Computed values

Al2Si2O7 [No. 12] | PBEsol+D3 | volume per atom: 9.7 A^3/atom
CdSnAsBi [No. 24] | r2SCAN+SOC | volume per atom: 33.0 A^3/atom
rock-salt CaO [Fm-3m] | DFT-r2SCAN | volume per atom: 13.9 A^3/atom [measured: volume 13.94 Å³/atom (298 K, diffraction)]
HfPdSi [No. 62] | DFT-r2SCAN | volume per atom: 16.0 A^3/atom [measured: volume 16.05 Å³/atom (diffraction)]
V5Pd [Cmmm], -1.5% uniaxial strain along [001] | MS-B86bl | volume per atom: 13.4 A^3/atom
Nb5Ru [No. 123], +1.6% uniaxial strain parallel to [100] | mBEEF | volume per atom: 16.9 A^3/atom
YCo2Ge2 [No. 139], +3% (001) biaxial strain | DFT-HSE06 | volume per atom: 16.0 A^3/atom
PdAg7 [Fm-3m] | GFN1-xTB (tight binding) | volume per atom: 18.5 A^3/atom
Na2MgSnSe4 [No. 82] | DFT-PBEsol | volume per atom: 28.7 A^3/atom
In3Al2As5 [R3m], at 4 GPa | DFT-r2SCAN | volume per atom: 24.8 A^3/atom
YCu2Si2 [No. 139] | BEEF-vdW | volume per atom: 15.9 A^3/atom
Sn2Mo2CGe3 [No. 25] | DFT-r2SCAN (remark: doubtful: it relaxed to a cell whose proportions differ from the given one's by over 8%) | volume per atom: 20.9 A^3/atom
Co3PdC [No. 221] | N12 | volume per atom: 10.4 A^3/atom
Ag2AuSbTe4 [No. 121] | DFT-PBEsol | volume per atom: 31.8 A^3/atom
ZrOSe [No. 129] | DFT (LDA) | volume per atom: 14.2 A^3/atom
MoSiGe [No. 153], at 6 GPa | PET-OMat-S+D3(BJ) (machine-learned potential) | volume per atom: 13.6 A^3/atom
CaSb2 [P21/m] | DFT-HSE06 (remark: doubtful: this method may have relaxed the cell to another structure than the given one) | volume per atom: 29.2 A^3/atom
Nb5Pd [No. 65], +1% (010) biaxial strain | DFT-PBEsol | volume per atom: 17.1 A^3/atom
BaY4Ca [No. 123] | DFT-PBEsol | volume per atom: 35.2 A^3/atom
SrMgPdSnGe [No. 20] | DFT-HSE06 | volume per atom: 23.1 A^3/atom
Sr2PdO4 [No. 65] | r2SCAN+D3(BJ) | volume per atom: 16.5 A^3/atom
L12 TaRh3 | optB88-vdW | volume per atom: 14.7 A^3/atom [measured: volume 14.38 Å³/atom (diffraction)]
Hf2SnGeO8 [No. 65] | DFT-r2SCAN | volume per atom: 11.6 A^3/atom
Pb3CdSnS5 [No. 160], -0.5% uniaxial strain parallel to [0001] | DFT-PBEsol | volume per atom: 24.0 A^3/atom